Task: estimate the GFN1-xTB (tight binding) result for cubic boron phosphide (under uniaxial strain of -2% in the [110] direction).
Answer: calculated band-gap energy 1.9 eV
As measured, unstrained BP (zinc blende, F-43m) has a band gap of 1.97 eV (single crystal, 298 K, indirect, electroluminescence).

Q: What does r2SCAN+rVV10 give for YbGeBiCl (R3m) (remark: 4f levels left out)?
A: The calculated band-gap energy is 0.7 eV.

Q: What does HSE06@PBE give for paraelectric LiNbO3 (R-3c) (at 4 GPa)?
A: The calculated band-gap energy is 4.6 eV.
In experiments on LiNbO3 (trigonal, R3c) at ambient pressure, the band gap is 4.2 eV (single crystal).

Q: What does MACE-MPA-0 (machine-learned potential) give for rutile tantalum dioxide (P4₂/mnm)?
A: The average volume per atom is 12 Å3/atom.
Experiment gives TaO2 (I41/a) a volume of 11.31 Å³/atom (diffraction).

Q: What does GGA-PBE give for trigonal lutetium yttrium oxide (LuYO₃) (P3m1)?
A: The conduction-band effective mass is 0.80 m0.

Task: estimate the PET-MAD-S 1.6 (machine-learned potential) result for fcc molybdenum.
Answer: average volume per atom 16 Å3/atom
Measurements on Mo (Im-3m) find a volume of 15.58 Å³/atom (diffraction).

Task: estimate the GGA-PBEsol result for hexagonal scandium aluminum carbide (ScAl₃C₃) (P6₃/mmc) (remark: doubtful: it includes the strain energy of another functional's geometry).
Answer: formation energy per atom -0.4 eV atom⁻¹

Q: What does PBE+D3(BJ) give for trigonal hafnium tin selenide (Hf₂SnSe₆) (P3̄m1)?
A: The theoretical density is 7.060 g/cm3, the mean distance to the closest neighbouring atom is 2.687 Å, the cell parameter a is 3.756 Å, the c-axis lattice parameter is 18.28 Å and the Sn-site bond length averaged over the 6 nearest neighbours is 2.706 Å.

Q: What does LAK give for monoclinic Pt₂Ni₂SiGe₃ (Pm)?
A: The DOS within ~0.2 eV of E_F is 0.282 states/eV per atom.

Task: estimate the r²SCAN result for orthorhombic intermetallic Na₉Ga₄ (Cmcm) (biaxially strained by +1% in the (001) plane).
Answer: calculated band-gap energy 0.0 eV

Q: What does GGA-PBEsol give for orthorhombic titanium niobium oxide (TiNbO₄) (Cmmm)?
A: The cell parameter a is 6.621 Å, the b-axis length is 6.759 Å, the c-axis lattice parameter is 2.952 Å, the theoretical density is 5.148 g/cm3 and the mean distance to the closest neighbouring atom is 1.980 Å.

Task: estimate the PBE+U result for CuTlSe2 (I-42d) (+0.75% biaxial strain in the (001) plane).
Answer: average volume per atom 27 Å3/atom
Experiment gives unstrained CuTlSe2 (I-42d) a volume of 24.81 Å³/atom (diffraction).

Task: estimate the GGA-PBE result for rhombohedral magnesium zinc sulfide (MgZn₄S₅) (R3m).
Answer: lowest ω_opt(Γ) (< 0 if imaginary) 43.87 1/cm, average ε_∞ 5.511, direction-averaged n(0) 2.348 and birefringence (n_e − n_o) -0.019

Task: estimate the EAM (force field) result for Fe5Ni (Cmmm) (+1.5% biaxial strain in the (001) plane).
Answer: average volume per atom 12 Å3/atom

Q: What does HSE give for trigonal titanium(IV) sulfide (TiS₂) (P3̄m1) (lattice fixed to that of SnS₂)?
A: The calculated minimum direct band gap is 1.084 eV.

Q: What does MACE-MPA-0 (machine-learned potential) give for cubic barium strontium hafnium oxide (BaSrHf₂O₆) (Fm3̄m)?
A: The modulus of rigidity (Hill average) is 98.65 GPa, the VRH-averaged elastic modulus E is 246.1 GPa, the ν_VRH is 0.247, the polycrystalline longitudinal elastic wave velocity v_l is 6.158 km s⁻¹, the transverse elastic wave velocity in the polycrystal is 3.569 km s⁻¹ and the Debye temperature from elastic constants is 483.2 K.

Task: estimate the r²SCAN result for marcasite-type RuP2 (Pnnm) (+1% uniaxial strain along [100]).
Answer: average volume per atom 15 Å3/atom
Experiment gives unstrained RuP2 (Pnnm) a volume of 14.42 Å³/atom (diffraction).

Task: estimate the GGA-PBE result for Sn (Fm-3m) (remark: doubtful).
Answer: mean Fermi speed 14.21 10⁵ m/s

Task: estimate the GGA-PBEsol result for hexagonal lithium antimonide (P6₃/mmc) (external pressure of 1.5 GPa).
Answer: volumetric change -4.513 %

Q: What does PET-OMAD-S (machine-learned potential) give for orthorhombic intermetallic TaW (Cmmm) (under uniaxial strain of -1.5% in the [100] direction)?
A: The lowest ω_opt(Γ) (< 0 if imaginary) is 126.1 1/cm.

Q: What does GGA-PBEsol give for monoclinic tungsten molybdenum silicide (WMoSi₄) (P2) (biaxially strained by +3% in the (001) plane)?
A: The mean in-plane normal stress in the tension-positive convention is 11.28 GPa.

Q: What does LCBOP (force field) give for a two-dimensional (2D) nanosheet of carbon (C) (under an in-plane biaxial strain of +2.4%) (remark: without LO-TO splitting)?
A: The top zone-centre optical mode is 1348 1/cm.

Q: What does GGA-PBEsol give for MnTe (P63/mmc) (+2.4% biaxial strain in the (0001) plane) (remark: doubtful)?
A: The DOS within ~0.2 eV of E_F is 0.144 states/eV per atom.

Task: estimate the GGA-PBE result for L12 Ag₃In.
Answer: ν_VRH 0.382, polycrystalline longitudinal elastic wave velocity v_l 3.347 km s⁻¹, transverse elastic wave velocity in the polycrystal 1.464 km s⁻¹ and Debye temperature from elastic constants 184.6 K